{"formula": "Lu2S3", "sg": "Pnma", "case": "-1% uniaxial strain along [001]", "xc": "HSEsol", "calculated band gap [eV]": 1.40, "observed": "unstrained Lu2S3 (corundum, R-3c): band gap = 3.18 eV"}
{"formula": "ScAgS2", "sg": "P3m1, trigonal", "xc": "DFT (r2SCAN)", "calculated band gap [eV]": 1.83}
{"formula": "Co3Pd5", "sg": "P4/mmm, tetragonal", "xc": "PBEsol+DMFT", "calculated band gap [eV]": 0.00}
{"formula": "KGeO", "sg": "I4/mmm, tetragonal", "xc": "hybrid DFT (HSE06)", "calculated band gap [eV]": 0.00}
{"formula": "ZnCdHg4S2Se4", "sg": "Cm, monoclinic", "case": "biaxially strained by +3% in the (100) plane", "xc": "vdW-DF2", "calculated band gap [eV]": 0.00}
{"formula": "ordered Cs2RbSb0.5P0.5", "sg": "P-6m2, hexagonal", "xc": "r2SCAN0", "remark": "doubtful", "calculated band gap [eV]": 1.27}
{"formula": "ordered Cd0.6Hg0.4Se0.8Te0.2", "sg": "Imm2, orthorhombic", "xc": "TM", "remark": "doubtful: the gap is so narrow that the bands may be crossed or inverted", "calculated band gap [eV]": 0.13}
{"formula": "Ca2NCl", "sg": "R-3m, rhombohedral", "case": "applied [1-100]–[11-20] shear of +4.5%", "xc": "DFT-PBEsol", "calculated band gap [eV]": 2.10}
{"formula": "ordered GeS0.25Te0.75", "sg": "R3m, rhombohedral", "xc": "hybrid DFT (HSE06)", "calculated band gap [eV]": 0.42}
{"formula": "LiAuH2S2", "sg": "Pm, monoclinic", "case": "pressurized to 3 GPa", "xc": "hybrid DFT (HSE06)", "calculated band gap [eV]": 1.72}
{"formula": "VMo2Se2Te4", "sg": "P3m1, trigonal", "case": "lattice fixed to that of HfMo2Se2Te4", "xc": "PBEsol+DMFT", "calculated band gap [eV]": 0.00}
{"formula": "Sr3BiO6", "sg": "R-3, rhombohedral", "xc": "SCAN", "calculated band gap [eV]": 0.00}
{"formula": "BaCaAl2O5", "sg": "Cm, monoclinic", "xc": "DFT-PBEsol", "calculated band gap [eV]": 2.92}
{"formula": "AuHg2GaTe4", "sg": "I-4, tetragonal", "xc": "hybrid DFT (HSE06)", "calculated band gap [eV]": 0.00}
{"formula": "hexagonal ZnTe", "sg": "P6_3mc, hexagonal", "xc": "DFT (r2SCAN)", "calculated band gap [eV]": 1.83, "observed": "ZnTe (P63mc): band gap = 2.3 eV (nanostructure, micro-photoluminescence of single nanowires at room temperature)"}
{"formula": "BaZnO2", "sg": "P3_121, trigonal", "case": "uniaxial strain ∥ [0001]: +2%, transverse dimensions constant", "xc": "WC", "calculated band gap [eV]": 2.37}